Simulation summary

According to HSE06 hybrid DFT, a 2D slab of boron nitride has an ionization energy of 6.54 eV.

According to DFT (PBE), the (010) surface of CsRbLu2Se4 [C2/m] (8.4 Å film) has an ionization energy of 4.31 eV.

At the HSE06 hybrid DFT level, a 2D slab of HfPt3S3Se5 [Pm, No. 6] (2-layer stack) (remark: doubtful) shows an ionization energy of 5.86 eV.

At the DFT (PBE) level, a 2D slab of BiSbSeTe2 (remark: doubtful) shows an ionization energy of 5.68 eV.

At the DFT (PBE) level, the (100) surface of In3Al2P5 [I-4m2] (4.0 Å film) shows an ionization energy of 5.49 eV.

At the DFT (PBEsol) level, a (0001)-oriented surface of hafnium carbide [P63/mmc, No. 194] (t_film = 7.0 Å) shows an ionization energy of 4.20 eV.

According to DFT (PBEsol), a (0001)-oriented surface of hexagonal diamond silicon [P63/mmc, No. 194] (film thickness: 15.8 Å, termination: H) has an ionization energy of 4.46 eV.

At the DFT (PBE) level, a 2D slab of Bi2InSbTe6 (remark: doubtful) shows an ionization energy of 5.03 eV.

At the DFT (PBE) level, a (11-20)-oriented surface of cadmium tin phosphide [R3m, No. 160] (t_film = 8.5 Å) shows an ionization energy of 5.13 eV.

At the r²SCAN+D3(BJ) level, a 2D slab of Sn3SSe5 [P31m, No. 157] (1-layer-thick film) (remark: doubtful) shows an ionization energy of 6.46 eV.

Experimentally, InAs (F-43m) has an ionisation energy of 5.3 eV (photoemission threshold). According to DFT (PBEsol), a (10-10)-oriented surface of wurtzite indium arsenide (t_film = 7.4 Å) has an ionization energy of 4.92 eV.

At the DFT-LDA level, a neutral vacancy on the O sublattice (V_O) (3-fold site) in a sheet of MgH4ZnO4 (20-atom simulation cell) (remark: doubtful) shows an ionization energy of 3.86 eV.

At the PBEsol+D3(BJ) level, a (11-20)-oriented surface of CaAl2Ge2 [P-3m1, No. 164] (t_film = 8.4 Å) shows an ionization energy of 3.88 eV.

According to DFT (PBE), a (110)-oriented surface of Cs2TiCl4Br2 [Imm2, No. 44] (t_film = 12.0 Å) has an ionization energy of 6.19 eV.

At the DFT (PBEsol) level, a (100)-oriented surface of t-hafnium oxide (t_film = 8.9 Å) shows an ionization energy of 5.11 eV.

At the vdW-DF-cx level, a (110) surface slab of silver chloride (~10 Å thick, outermost Ag replaced by Cu) shows an ionization energy of 5.64 eV.

According to DFT (PBEsol), a (010)-oriented surface of orthorhombic zinc silicon nitride [Pna21, No. 33] (t_film = 15.6 Å) has an ionization energy of 6.12 eV.

At the HSE06@PBE level, a (110) film of SrS (about 8 Å thick, with Ba for the outermost Sr) shows an ionization energy of 4.22 eV.

At the RPBE level, the (110) surface of MgWO4 [I41/amd] (9.5 Å film) shows an ionization energy of 7.12 eV.

At the r2SCAN meta-GGA level, a (110)-oriented surface of silicon ditelluride [I-42d, No. 122] (t_film = 20.0 Å) shows an ionization energy of 5.65 eV.

At the WC level, the (11-20) surface of AlGaO3 [R3c] (9.8 Å film) shows an ionization energy of 7.13 eV.

At the DFT-LDA level, a (001) surface slab of calcium bromide (~11 Å thick) shows an ionization energy of 6.57 eV.

According to DFT (PBEsol), a (11-20)-oriented surface of PbCdTe2 [R-3m, No. 166] (t_film = 8.8 Å) has an ionization energy of 4.74 eV.

According to DFT (PBEsol), a (11-20)-oriented surface of Ga3AlP3As [R3m, No. 160] (t_film = 7.8 Å) has an ionization energy of 5.35 eV.

At the r2SCAN meta-GGA level, a 2D slab of Mg2H2O3 [P-3m1, No. 164] (3-layer stack) shows an ionization energy of 4.02 eV.

According to DFT (PBE), a 2D slab of Hf2Zr2Se3S5 has an ionization energy of 5.88 eV.

According to HSEsol, a (100)-oriented surface of Zn5Se4Te [I-4m2, No. 119] (t_film = 6.1 Å) has an ionization energy of 5.86 eV.

In the lab, CeO2 (Fm-3m) shows an ionisation energy of 7.7 eV (film, (111) face, photoelectron spectroscopy). According to DFT (PBEsol), a (111)-oriented surface of fluorite ceria (t_film = 6.2 Å) has an ionization energy of 6.26 eV.

As measured, GaSb (F-43m) has an ionisation energy of 4.76 eV. According to PBE+D3, a (11-20)-oriented surface of 2H-gallium antimonide (t_film = 12.8 Å) has an ionization energy of 4.51 eV.

At the DFT (PBEsol) level, a (100)-oriented surface of orthorhombic lutetium chromite (t_film = 5.5 Å) (remark: not the ground state) shows an ionization energy of 4.00 eV.

At the DFT (PBE) level, the (001) surface of GeSiO4 [P21/c] (7.1 Å film) shows an ionization energy of 7.16 eV.

At the DFT (PBEsol) level, the (001) surface of FeSe2 [Pa-3] (5.7 Å film) (remark: doubtful) shows an ionization energy of 4.79 eV.